compound	space group	case	theory	remark	calculated energy band gap [eV]	experiment
ordered CuI<sub>0.5</sub>Br<sub>0.5</sub>	P-4m2	-	PBEsol+U	-	1.56	-
BeO	P42/mnm	(110) surface, 8.2 Å film	HSEsol	doubtful: the cell's symmetry or starting geometry may have kept it from a lower structure	3.35	bulk BeO (P63mc): band gap = 10.59 eV (ground-state structure, not zinc-blende)
ScInN2	P4/mmm	(110) surface, 4.6 Å film	PBEsol	doubtful: the gap is so narrow that the bands may be crossed or inverted	0.05	-
VMn	Pm-3m	(110) surface, 10.2 Å film	WC	doubtful	0.00	-
ordered Sn<sub>0.5</sub>Ge<sub>0.5</sub>O<sub>2</sub>(100) surface	I-4m2	7.8 Å film	PBE	-	1.46	-
RuSeTe	Pmn2<sub>1</sub>	-	BLYP	-	0.50	-
Pb<sub>3</sub>S<sub>2</sub>Se(11-20) surface	P-3m1	6.3 Å film	LDA	-	0.00	-
antifluorite Li<sub>2</sub>S(110) surface	-	4.0 Å film	HSE06@PBE	-	4.34	-
MoSe<sub>2</sub>	P2<sub>1</sub>/m	freestanding sheet, 2 layers	LDA	-	0.00	MoSe2 (P63/mmc): band gap = 1.56 eV (film, 2 layers, 5 K, scanning tunnelling spectroscopy)
AgAuSn(100) surface	I4mm	7.3 Å film	PBEsol	-	0.00	-
ordered Si<sub>0.5</sub>Ge<sub>0.25</sub>Sn<sub>0.25</sub>(11-20) surface	P3m1	4.0 Å film, hydrogen-capped	r²SCAN	-	2.84	-
rutile GeO2	P42/mnm	(001) surface, 11.6 Å film	HSE06@PBE	-	2.43	bulk GeO2 (rutile, P42/mnm): band gap = 4.68 eV
cubic GaP(110) surface	-	9.7 Å film	PBE0@PBE	-	2.33	bulk GaP (F-43m): band gap = 2.24 eV (300 K)
HfO<sub>2</sub>	-	(100)-oriented slab, about 8 Å thick, with Se for the outermost O	optB88-vdW	-	0.86	-
AgAl	R-3m	(11-20) surface, 7.3 Å film	PBE	-	0.00	-
InGaO2	R3m	-	HSE06@PBE	-	0.57	-
LuScP<sub>2</sub>(110) surface	P4/mmm	5.4 Å film	PBE	-	0.00	-
Hf<sub>2</sub>ZrCN<sub>2</sub>(10-10) surface	P-3m1	11.2 Å film	PBE	-	0.00	-
orthorhombic ZnGeN<sub>2</sub>(100) surface	Pna2<sub>1</sub>	8.2 Å film	HSE06@PBE	-	2.26	ZnGeN2 (Pna21): band gap = 3.4 eV (vapor-liquid-solid grown, photoluminescence)
GaAl2Sb3	P3m1	(11-20) surface, 4.4 Å film	HSE06@PBE	-	1.88	-
BiSbSeTe<sub>2</sub>	R3m	-	HSE06@PBE	doubtful: the step to a band edge, which was taken from another method's bands, may not hold here	0.00	-
Y2TaNbO8	P2	-	HSE06@PBE	-	5.56	-
Rb3TlGa4Se4Te4	C222	-	HSE06@PBE	-	1.97	-
PbCdSeTe(11-20) surface	R3m	4.3 Å film	rev-vdW-DF2	-	1.71	-